rhombohedral AuCuNi4Sn2 (R-3m), under biaxial strain of +4.5% in the (0001) plane; PW91; near-Fermi-level density of states (DOS, window half-width ≈ 0.2 eV) 0.552 states/eV per atom
A15 trimolybdenum silicide (Pm-3n), +3% [110]/[001] shear strain; DFT-LDA; computed E_gap 0.00 eV [measured: unstrained Mo3Si (Pm-3n): band gap 0 eV (a metal, no gap)]
hexagonal CuO6PbSc2 (P-6m2); DFT-LDA; net magnetization 0.01 μB/atom
rhombohedral AlGa2InSe6 (R3), uniaxially strained by -3% along [0001]; optB88-vdW; strain energy Es 5.506 meV atom⁻¹; stress along the uniaxial loading direction (positive for tension) -2.480 GPa
K2OsCl5Br (I4mm), -3% biaxial strain in the (001) plane; SevenNet-l3i5 (machine-learned potential); volume per atom 28.0 Å^3/atom
tetragonal Ba3Hf2O9Zr (P4/mmm); GGA-PBE; volume per atom 14.9 Å^3/atom
cubic B6Co21MnMo (F-43m); GGA-PBE; E_form -0.19 eV per atom
monoclinic AlInN2 (Pm), 44% unlike-species pairs, Pm ordering; GGA-PBEsol; unit cell dimension a 5.361 Å; cell parameter along the b axis 3.075 Å; length of lattice vector c 7.607 Å; ρ 6.747 g/cm^3; average nearest-neighbor distance ⟨dNN⟩ 2.119 Å; conventional-cell β 90.05 °
trigonal HgSeTeZn (P3m1); GGA-PBEsol; E_form -0.32 eV per atom
rhombohedral BiNiO3 (bismuth nickelate) (R3c); revPBE; maximum spin magnetic moment on a single atom 0.671 μB [measured: BiNiO3 (P-1): ordered moment 1.76 μB (for Ni, 5 K, neutron powder diffraction)]
monoclinic InO6Sr2Ta (C2/m); DFT-LDA; volume per atom 13.0 Å^3/atom [measured: volume 13.61 Å³/atom (diffraction)]
monoclinic Ge4SeSnTe4 (Cm), under biaxial strain of -2% in the (100) plane; rVV10; effective mass of electrons 0.21 mₑ
trigonal In2SSe2 (P-3m1); PBE+D3(BJ); incompressibility 34 GPa
WCo3Si8 (Cmmm); PET-OMat-S (machine-learned potential); volume per atom 13.9 Å^3/atom
orthorhombic HfO8Ti2V (Pmmm); revTPSS; maximum spin magnetic moment on a single atom 0.985 μB
hexagonal S6SnTa3 (P63/mcm), (0001)-plane biaxial strain: -3%, cell clamped out of plane; GGA-PBE; near-Fermi-level density of states (DOS, window half-width ≈ 0.4 eV) 0.275 states/eV per atom; strain energy Es 27.32 meV atom⁻¹; average in-plane normal stress (+ tensile, − compressive) -7.052 GPa